Calculated properties

According to PBE, NaBiF₄ (R-3m) has a ΔEf of -2.53 eV per atom. At the r2SCAN level, the δ-NbNi₃(100) surface (4.2 Å film) shows an electron work function of 4.81 eV. At the GFN1-xTB (tight binding) level, InN (F-43m) shows a volume per atom of 17.4 Å³ per atom. When InN (P63mc) is measured, the volume is 15.39 Å³/atom (diffraction). At the MACE-MPA-0 (machine-learned potential) level, GeHf₂O₆ (C2) shows a volume per atom of 17.4 Å³ per atom. At the PBE level, the (11-20) surface of GaAlPSb (P3m1) (6.2 Å film) shows a theoretical E_gap of 0.51 eV. According to r2SCAN, In substituting for Sn (site 2 of 2) in HfSn3O8 (P2/m) (1 in 6) (remark: doubtful: it includes the strain energy of another functional's geometry) has a substitutional energy of 2.59 eV. According to r2SCAN, the (110) surface of zinc-blende GaSb (F-43m) (4.3 Å film) has an ionization potential (IP) of 5.00 eV. When it is measured, the ionisation energy is 4.91 eV ((110) face). At the PW91 level, the ZB GaAs(110) surface (14.1 Å film) shows an EA of 3.97 eV. When the (110) surface of GaAs (F-43m) is measured, the electron affinity is 4.07 eV (single crystal, (110) face, photoelectric threshold minus gap). At the MACE-MPA-0 (machine-learned potential) level, the neutral lithium interstitial in NaOH (Pbcm) (24-atom cell, from the pure elements) shows a formation energy of -0.61 eV. At the LDA level, the GeSi₃C₃Sn(11-20) surface (P3m1) (5.0 Å film) shows a surface energy γ of 1.36 J/m2. According to PBE+D3(BJ), a two-dimensional (2D) nanosheet of Zr₂N₂ClBr (R3m) (1 layer) has a ΔEf of -1.86 eV per atom. According to PBEsol, a (11-20)-cut slab of ZnSiPAs (about 8 Å thick (on the ordered crystal's own axes), with Sb for the outermost As) (remark: doubtful: the gap is so narrow that the bands may be crossed or inverted) has a theoretical direct gap Eg,dir of 0.133 eV. At the PBEsol level, L10 FeNi (P4/mmm) shows a net magnetic moment μ of 1.58 μB/atom. In experiments on Fe0.5Ni0.5 (alloy, Fm-3m), the saturation moment per atom is 1.65 μB (magnetisation). At the PBEsol level, ScAlPAs (Pmn2₁) shows a theoretical E_gap of 0.00 eV. At the LDA level, the Al₂AsBi(11-20) surface (R3m) (8.4 Å film) shows a surface energy γ of 0.57 J/m2. At the PBE0@PBE level, rock-salt RbBr (Fm-3m) shows a theoretical direct gap Eg,dir of 6.166 eV. In the lab, RbBr (Fm-3m) shows an optical gap of 6.6 eV (lowest absorption peak). At the PBEsol level, In₂Ga₃As₅ (R3m) shows a volume per atom of 24.9 Å³ per atom. At the PBEsol level, the CaZn₂P₂(11-20) surface (P-3m1) (6.0 Å film) shows an EA of 3.55 eV. According to r2SCAN, the delta-WN(11-20) surface (P-6m2) (8.6 Å film) has a total density of states (TDOS) at EF of 0.399 states/eV per atom. At the r2SCAN+D3(BJ)-ATM level, V substituting for Ta in TaWSSe3 (P3m1) (1 in 4) (remark: doubtful: it includes the strain energy of another functional's geometry) shows a substitutional energy of 0.19 eV. At the PBEsol level, Zr₂NiAs₂ (P6₃/mmc) shows a lattice parameter a of 3.906 Å and a unit-cell edge length c of 12.94 Å. According to PBEsol, ilmenite-type LiNbO₃ (R-3) has a volume per atom of 11.0 Å³ per atom. When it is measured, the volume is 11.26 Å³/atom (diffraction). According to PBEsol, a neutral nickel-on-molybdenum antisite defect in NiMoP₂ (P6₃/mmc) (32-atom cell, from the pure elements) has a formation energy of 2.26 eV. According to PET-OMAD-S (machine-learned potential), a bismuth atom occupying a sulfur lattice site (site 1 of 4) in TaMoS₄ (P-3m1) (1 in 24) (remark: doubtful: it includes the strain energy of another functional's geometry) has a substitutional energy of 1.93 eV. According to PBEsol, the Sc₂O₃(10-11) surface (R-3c) (6.6 Å film) has a surface energy γ of 1.04 J/m2. At the PBE0@PBE level, a (110) slab of periclase (MgO) (12.0 Å film) shows a theoretical direct gap Eg,dir of 4.374 eV. Experiment gives bulk MgO (Fm-3m) a band gap of 7.8 eV. According to SevenNet-l3i5 (machine-learned potential), ScAl₃O₆ (R3) has a bulk modulus of 209 GPa. At the HSE06@PBE level, a (0001) slab of low quartz (SiO₂) (7.4 Å film) shows a theoretical E_gap of 5.32 eV. Experimentally, bulk SiO2 (quartz, P3121) has a band gap of 9.0 eV (approximate). At the PBEsol level, the In₂Al₃P₄As(100) surface (Imm2) (4.0 Å film) shows a surface energy γ of 0.67 J/m2. According to HSE03, a sheet of CdCl2-type CoCl2 (R-3m) (2 layers) has a net magnetic moment μ of 1.00 μB/atom. At the PBE+D4 level, the neutral oxygen self-interstitial in delafossite CuInO₂ (28-atom cell) shows a theoretical ε(lowest unoccupied) − ε(highest occupied) of 0.000 eV. At the r2SCAN+rVV10 level, a gallium atom occupying a lead lattice site in beta-PbO (Pbcm) (1 in 16) shows a lattice parameter a of 5.919 Å, a length of lattice vector b of 5.507 Å, a unit-cell edge length c of 4.655 Å, a doped-site bond distance d_avg, averaged over the 4 nearest neighbours of 2.042 Å and an atomic volume change ΔΩ/Ω0 of -1.340 %.